[GGA-PBEsol] ScSeCl (F4̄3m) (remark: doubtful): mean electronic dielectric constant ε_∞ = 8.497, orientationally averaged refractive index in the long-wavelength limit = 2.915
[GGA-PBEsol] BaSrPdAl (R3m): bulk modulus B = 20 GPa
[DFT-LDA] Na₃In₃SeS₅ (P31m), at 1 GPa: computed min. direct gap = 1.634 eV
[r2SCAN+rVV10] Zn₅S₄Se (R3m) (remark: doubtful: it includes the strain energy of another functional's geometry): formation energy per atom = -0.96 eV per atom
[HSE06+BSE] Ca₂HgF₆ (Immm), +2.4% equibiaxial strain in (001), other strain components zero: binding energy of the first direct exciton = 1.706 eV, real part of the complex refractive index at 589 nm with excitonic effects = 1.659
[HSE] Zr₄CuPdAs₆ (I4̄2m): formation energy per atom = -0.91 eV per atom
[GGA-PBEsol] silicon carbide (SiC) (Amm2) (remark: without LO-TO splitting): ω_max(Γ) = 762 cm^-1; vs observed: SiC (3-layer polytype, F-43m): highest zone-centre phonon = 795 cm⁻¹ (Raman)
[SG4] LuScZnIn (I4/mmm), (110) in-plane biaxial strain of +3%: electronic density of states near the Fermi level (within about 0.2 eV) = 0.753 states/eV per atom, energy difference ΔE with respect to the unstrained lattice = 9.637 meV per atom, average in-plane stress (tensile positive) = 2.525 GPa
[GGA-PBEsol] BAl₃P₃As (Pm): isotropic aggregate V_P = 7.450 km/s, isotropic aggregate V_S = 4.220 km/s, Debye temperature from elastic wave velocities = 527.5 K
[PET-MAD-S 1.6+D3(BJ) (machine-learned potential)] MgZnCd₂Te₄ (Cm): V/N = 32.4 A^3/atom
[HSE] PdNiSn (P4/nmm): frequency of the lowest Γ-point optical mode (negative values denote imaginary frequencies) = 58.38 cm^-1
[GGA-PBEsol] WTiGeSi₃ (P4/mmm): electronic density of states near the Fermi level (within about 0.4 eV) = 0.347 states/eV per atom, polycrystalline shear modulus in the Voigt-Reuss-Hill approximation = 139.1 GPa, Hill-averaged Young's modulus = 330.7 GPa, single-crystal elastic constant C11 = 287.0 GPa, single-crystal elastic constant C12 = 146.8 GPa, single-crystal elastic constant C13 = 92.22 GPa
[HSE] Ba₃GeS₄O (R3m): computed band gap = 3.65 eV; vs observed: Ba3GeS4O (orthorhombic antiperovskite-type, Pca21): band gap = 3.63 eV (powder, diffuse reflectance spectroscopy)
[PBE0] FrAuSe (Cmcm), using the FrAuS cell parameters: computed min. direct gap = 2.793 eV
[HISS] Li3YSc2S3Te3 (P31m) (remark: without LO-TO splitting): ω_max(Γ) = 396 cm^-1
[r²SCAN] CuZn₂InS₄ (I4̄2m), using the CuZn₂GaS₄ cell parameters: mean nearest-neighbour (NN) spacing = 2.281 Å, mean distance d_avg of the 4 nearest atoms from the In site = 2.433 Å
[GGA-PBEsol] L12 NbRu₃, (111) in-plane biaxial strain of -1.6% (remark: without LO-TO splitting): ω_max(Γ) = 229 cm^-1
[PET-OMAD-S (machine-learned potential)] AuZn₅ (P6̄2m), at 10 GPa: V/N = 13.1 A^3/atom
[GGA-PBEsol] WRh2Cu (I4/mmm) (remark: without LO-TO splitting): ω_max(Γ) = 236 cm^-1
[HSE] TiAu₂Cu (P4mm): electronic density of states near the Fermi level (within about 0.2 eV) = 0.345 states/eV per atom, spin polarization ratio near the Fermi energy = 4.39 %, largest atomic spin magnetic moment = 0.943 μB
[GGA-PBEsol] Sn₃Si₄C₃ (R3m), (0001) in-plane biaxial strain of +3%: V/N = 18.3 A^3/atom
[PET-OMAD-S (machine-learned potential)] rhombohedral germanium telluride: frequency of the lowest Γ-point optical mode (negative values denote imaginary frequencies) = 74.34 cm^-1
[HSEsol+SOC] ScPtPd2 (P4/mmm) (remark: without LO-TO splitting): ω_max(Γ) = 220 cm^-1
[r²SCAN] Hf₂CN (P4/nmm): ab-plane electron-phonon resistivity at 300 K = 9.993 micro-ohm cm, phonon-limited resistivity along the c axis at 300 K = 34.66 micro-ohm cm, electron-phonon coupling parameter = 0.377, electron mean free path λ (300 K) = 12.11 nm
[MACE-MPA-0 (machine-learned potential)] Fe₃Zn (P4/mmm): V/N = 12.2 A^3/atom
[B1WC] Ba₂PtO₄ (Cmmm): computed min. direct gap = 2.041 eV
[GGA-PBEsol] Mg₄Rh₃Ni (R3̄m): frequency of the lowest Γ-point optical mode (negative values denote imaginary frequencies) = 101.1 cm^-1, ab-plane electron-phonon resistivity at 300 K = 5.359 micro-ohm cm, phonon-limited resistivity along the c axis at 300 K = 5.386 micro-ohm cm, electron-phonon coupling parameter = 0.157, electron mean free path λ (300 K) = 17.78 nm
[mBEEF] NaSnSb (R3m): formation energy per atom = -0.27 eV per atom
[HSE] SiGe (P3m1), (0001) in-plane biaxial strain of +4.5%: computed min. direct gap = 0.354 eV, energy difference ΔE with respect to the unstrained lattice = 51.98 meV per atom, average in-plane stress (tensile positive) = 7.981 GPa
[r²SCAN] Cr₅Al₄Si (P4/mmm) (remark: without LO-TO splitting): ω_max(Γ) = 335 cm^-1
[PET-OMAD-S (machine-learned potential)] TlPbTeCl (R3m): formation energy per atom = -0.63 eV per atom
[r²SCAN] CoPt₃ (C2/m), (001) in-plane biaxial strain of +1.2%: electronic density of states near the Fermi level (within about 0.2 eV) = 0.926 states/eV per atom, average Fermi velocity = 3.807 10⁵ m/s, spin polarization ratio near the Fermi energy = -37.44 %, largest atomic spin magnetic moment = 2.251 μB, energy difference ΔE with respect to the unstrained lattice = 4.028 meV per atom, average in-plane stress (tensile positive) = 3.756 GPa; vs observed: unstrained CoPt3 (Pm-3m): ordered moment = 1.64 μB (for Co, polarized neutron diffraction)